First-principles data

Task: estimate the r2SCAN+SOC result for the (110) surface of Ta4Ru5Zn [P4/mmm] (6.7 Å film).
Answer: work function 4.7 eV

Q: What does HSE06 hybrid DFT give for the (100) surface of PbFCl-type TbOCl (5.8 Å film)?
A: The net magnetic moment is 2.0 μB/atom.

Task: estimate the PBEsol+D3(BJ) result for Sb_In^{×} in InSb2O4Br [P4/mmm] (32-atom cell, from the pure elements) (remark: doubtful: it includes the strain energy of another functional's geometry).
Answer: formation energy 1.7 eV

Q: What does DFT (PBEsol) give for Rh5Co8Ni3 [P3m1]?
A: The elastic constant C13 is 142.1 GPa, the elastic constant C33 is 443.4 GPa, the elastic constant C44 is 93.86 GPa, the largest spin moment on one atom is 1.855 μB and the Poisson's ratio (Hill average) is 0.295.

Task: estimate the HSE06 hybrid DFT result for SnSO5 [C2/c].
Answer: theoretical band gap 4.9 eV

Task: estimate the r2SCAN meta-GGA result for hexagonal Mn3Sn [P63/mmc].
Answer: lattice constant a 5.765 Å and lattice constant c 4.602 Å
As measured, it has a = 5.676, c = 4.531 Å (Powder XRD of crushed crystals).

Q: What does MACE-MPA-0+D3(BJ) (machine-learned potential) give for Ca6S2OCl6 [P-31m]?
A: The shear modulus (Hill average) is 15.86 GPa, the Young's modulus (Hill average) is 40.10 GPa, the highest zone-centre vibration of the computed cell is 314.9 cm⁻¹, the energy of mixing from Ca2SCl2 and Ca2OCl2 in the P-3m1 structure is 23.00 meV/atom and the Poisson's ratio (Hill average) is 0.264.

Task: estimate the PET-OMat-S (machine-learned potential) result for a neutral Ti vacancy (5-fold site) in Ti5As3 [P63/mcm] (32-atom cell, Ti-rich).
Answer: formation energy 1.5 eV